Task: estimate the DFT-r2SCAN result for Sr3Mg4Au4 (No. 71).
Answer: volume 25 Å³ per atom

Q: What does r2SCAN+rVV10 give for VOF3 (No. 7)?
A: The volume is 12 Å³ per atom.
Experimentally, VOF3 (P21/c) has a volume of 13.02 Å³/atom (183 K, diffraction).

Task: estimate the DFT-r2SCAN result for Ba2AgAl7 (No. 115).
Answer: volume 24 Å³ per atom

Q: What does DFT-r2SCAN give for TlCu2InS4 (No. 82)?
A: The volume is 22 Å³ per atom.

Q: What does DFT-r2SCAN give for LiTlPbF6 (No. 149)?
A: The volume is 15 Å³ per atom.

Task: estimate the r2SCAN+rVV10 result for C9H11NO3S (No. 11).
Answer: volume 10 Å³ per atom

Task: estimate the DFT-r2SCAN result for PaCo2Ir (No. 123).
Answer: volume 15 Å³ per atom

Task: estimate the r2SCAN+U result for monoclinic libethenite (Cu2(PO4)(OH)).
Answer: volume 11 Å³ per atom
Experimentally, Cu2(PO4)(OH) (P21/c) has a volume of 10.99 Å³/atom (120 K, diffraction).